First-principles data

stannite SnZnCu₂S₄
functional: ωB97X
calculated largest eigenvalue gap in the neighborhood of the Fermi level: 5.839 eV
calculated E_LUMO − E_HOMO: 5.839 eV

orthorhombic AlIn₇PAs₇ (#25)
functional: r2SCAN0
calculated largest eigenvalue gap in the neighborhood of the Fermi level: 1.489 eV
calculated E_LUMO − E_HOMO: 1.489 eV

MnSe2O5 (C2/c)
functional: HSE12s
calculated largest eigenvalue gap in the neighborhood of the Fermi level: 4.196 eV
calculated E_LUMO − E_HOMO: 4.196 eV
largest local spin magnetic moment μ_spin: 4.502 μ_B

triclinic Al₃Ga₃PAs₅ (#1), neutral Va_As defect (site 1 of 5), supercell of 24 atoms
functional: HSE06 hybrid DFT
calculated largest eigenvalue gap in the neighborhood of the Fermi level: 0.213 eV
calculated E_LUMO − E_HOMO: 0.000 eV

cubic SnCa₂ (#225)
functional: r2SCAN0
calculated largest eigenvalue gap in the neighborhood of the Fermi level: 1.828 eV
calculated E_LUMO − E_HOMO: 1.828 eV
measured: SnCa2 (Pnma): band gap = 0.9 eV (298 K)

monoclinic Zn₂PbCs₂S₄ (#12), Te_S defect (3-fold site), 1 in every 12 substituted
functional: HSE06 hybrid DFT
calculated largest eigenvalue gap in the neighborhood of the Fermi level: 2.292 eV
calculated E_LUMO − E_HOMO: 2.292 eV

monoclinic TiCaGeO₅ (#15), Ta_Ti defect, 1 in every 4 substituted
functional: DD-r2SCANH
calculated largest eigenvalue gap in the neighborhood of the Fermi level: 3.756 eV
calculated E_LUMO − E_HOMO: 1.715 eV
net spin magnetic moment per cell: 1 μ_B
largest local spin magnetic moment μ_spin: 0.608 μ_B

Sc3GaAl2N6 (P-3m1), neutral Al-on-Ga antisite, 48-atom cell
functional: M06-2X
calculated largest eigenvalue gap in the neighborhood of the Fermi level: 4.904 eV
calculated E_LUMO − E_HOMO: 4.904 eV

AuAsS4 (P-1), neutral Au vacancy (site 1 of 2), 36-atom cell
functional: HSE06+D3(BJ)
remark: doubtful
calculated largest eigenvalue gap in the neighborhood of the Fermi level: 1.318 eV

monoclinic WCs₂O₂F₄ (#12), S_O defect, 1 in every 8 substituted
functional: DFT (PBEsol)
calculated largest eigenvalue gap in the neighborhood of the Fermi level: 2.003 eV
calculated E_LUMO − E_HOMO: 2.003 eV

Ge₄SSe₃, Te_Se defect (site 1 of 2) in a sheet, 16.7% Te doping
functional: HSE06 hybrid DFT
calculated largest eigenvalue gap in the neighborhood of the Fermi level: 1.295 eV
calculated E_LUMO − E_HOMO: 1.295 eV

PbGe4O9 (C2), neutral Pb-on-Ge antisite (site 2 of 3), 28-atom cell
functional: TASK
calculated largest eigenvalue gap in the neighborhood of the Fermi level: 3.687 eV
calculated E_LUMO − E_HOMO: 3.687 eV

KP2BiSe6 (P21), neutral Bi-on-Se antisite (site 5 of 6), 40-atom cell
functional: B3PW91
calculated largest eigenvalue gap in the neighborhood of the Fermi level: 1.495 eV
calculated E_LUMO − E_HOMO: 1.495 eV
net spin magnetic moment per cell: 1 μ_B
largest local spin magnetic moment μ_spin: 0.346 μ_B

LaY5N6 (C2/m), Sc substituting for La, 1 in 4
functional: HSE06 hybrid DFT
calculated largest eigenvalue gap in the neighborhood of the Fermi level: 1.056 eV
calculated E_LUMO − E_HOMO: 1.056 eV

Pt₂S₃Se, neutral Va_S defect (site 1 of 3) in a sheet, supercell of 36 atoms
functional: HSEsol
calculated largest eigenvalue gap in the neighborhood of the Fermi level: 1.169 eV
calculated E_LUMO − E_HOMO: 1.169 eV

elpasolite BiNaCs₂Cl₆, O_Cl defect, 1 in every 18 substituted
functional: HSE06 hybrid DFT
calculated largest eigenvalue gap in the neighborhood of the Fermi level: 3.070 eV
calculated E_LUMO − E_HOMO: 1.235 eV
net spin magnetic moment per cell: 1 μ_B
largest local spin magnetic moment μ_spin: 0.384 μ_B
measured: undoped BiNaCs2Cl6 (Fm-3m): optical gap = 3.42 eV (UV-vis absorption)